Compound & Space group & System & Theory & Remark & Workfunction [eV] & measured \\
\hline
magnesium lanthanum iridium oxide (MgLa2IrO6) & - & slab model of the (010) surface, about 8 Å thick & DFT-PBEsol & - & 4.56 & - \\
PdAu4In intermetallic & - & slab model of the (100) surface, about 9 Å thick (on the ordered crystal's own axes), with Cu for the outermost Au & DFT-r2SCAN & - & 4.53 & - \\
dititanium carbide & Pnma & (100)-oriented surface, 19.8 Å film & r2SCAN+D3(BJ)-ATM & - & 2.57 & - \\
1T-palladium diselenide & - & (11-20)-oriented surface, 3.8 Å film & DFT-PBEsol & doubtful & 4.41 & PdSe2 (puckered pentagonal layered, Pbca): work function = 4.88 eV (film, 20 layers, Kelvin probe force microscopy) \\
Mg3Ru intermetallic & I4/mmm & (100)-oriented surface, 10.2 Å film & DFT-PBEsol & doubtful: the cell's symmetry or starting geometry may have kept it from a lower structure & 3.79 & - \\
BaSr2Au6 intermetallic & P6/mmm & (10-10)-oriented surface, 14.2 Å film & N12 & - & 3.28 & - \\
Ca5Zn4Ga intermetallic & P4/mmm & (101)-oriented surface, 14.2 Å film & r2SCAN+SOC & - & 3.20 & - \\
Ru3PtAl4 intermetallic & R-3m & (11-20)-oriented surface, 8.4 Å film & DFT-r2SCAN & - & 4.76 & - \\
TiNb2Ru3 & P4/mmm & (110) surface, 8.6 Å film & DFT-PBEsol & - & 4.53 & - \\
Fe2CoPdNi2 intermetallic & - & slab model of the (100) surface, about 11 Å thick (on the ordered crystal's own axes), with Au for the outermost Ni & DFT-PBEsol & - & 4.65 & - \\
V4Pd intermetallic & Fmmm & (010)-oriented surface, 8.5 Å film & DFT-r2SCAN & - & 4.83 & - \\
In2Sn5 intermetallic & Immm & (100)-oriented surface, 8.4 Å film & DFT-HSE06 & - & 4.04 & - \\
scandium iron silicide (Sc2FeSi2) & C2/m & (010)-oriented surface, 3.9 Å film & DFT-PBEsol & - & 3.89 & - \\
zirconium(I) chloride & P-3m1 & two-dimensional crystal, 1 layer & DFT (LDA) & - & 4.71 & - \\
barium gold selenide (Ba2AuSe) & Cmcm & (100)-oriented surface, 11.3 Å film & DFT-PBEsol & - & 2.49 & - \\
hafnium titanium nickel silicide (HfTiNiSi2) & I-4m2 & (100)-oriented surface, 9.5 Å film & DFT-HSE06 & doubtful & 4.05 & - \\